First-principles data

[r²SCAN+D3(BJ)] NaLaSnO₄ (sodium lanthanum tin oxide) (P4/nmm, #129): computed smallest direct gap = 3.172 eV
[sX-LDA] AlP (aluminum phosphide) (P4₂/mnm, #136), using the AlAs cell parameters: computed smallest direct gap = 2.170 eV [experiment: unstrained AlP (phase not stated): smallest direct gap = 3.62 eV (77 K)]
[DFT-HSE06] ordered Cd₀.₆Zn₀.₄S₀.₂Te₀.₈ (Cm, #8), -3.6% biaxial strain parallel to (010): computed smallest direct gap = 1.674 eV, energy relative to the unstrained cell = 20.46 meV/atom, mean in-plane stress, positive in tension = -2.990 GPa
[DFT-PBEsol] Cs3Au2Br (Immm), at 4 GPa: computed smallest direct gap = 1.141 eV
[GW (G0W0@r²SCAN)] Ca₂CO₄ (Pnma, #62), using the Ca₂SiO₄ cell parameters: computed smallest direct gap = 5.661 eV
[DFT-HSE06] KGaPH (P3m1, #156): computed smallest direct gap = 2.738 eV
[DFT-HSE06] BeCu2GeS4 (I-42m), on the lattice of BeCu2SiS4: computed smallest direct gap = 1.891 eV
[TASK] ordered InSe₀.₅S₀.₅ (Cm, #8), [010] axis strained uniaxially by +2%: computed smallest direct gap = 2.217 eV
[B3PW91] Ca₃As₂ (calcium arsenide) (P3̄m1, #164): computed smallest direct gap = 2.255 eV
[LDA (VWN)] MgBi₂Te₄ (magnesium bismuth telluride) (R3̄m, #166), shear strain of +1.2% between the [0001] and [11̄00] directions: computed smallest direct gap = 0.612 eV
[GLLB-SC] γ-GaSe (R3m, #160), [11̄00] axis strained uniaxially by +2.4%: computed smallest direct gap = 1.545 eV [experiment: unstrained GaSe (R3m): band gap = 2.0 eV]
[HISS+SOC] IrSnTe (iridium tin telluride) (P2₁/c, #14), -1.5% biaxial strain parallel to (001): computed smallest direct gap = 1.157 eV, energy relative to the unstrained cell = 9.408 meV/atom, mean in-plane stress, positive in tension = -4.665 GPa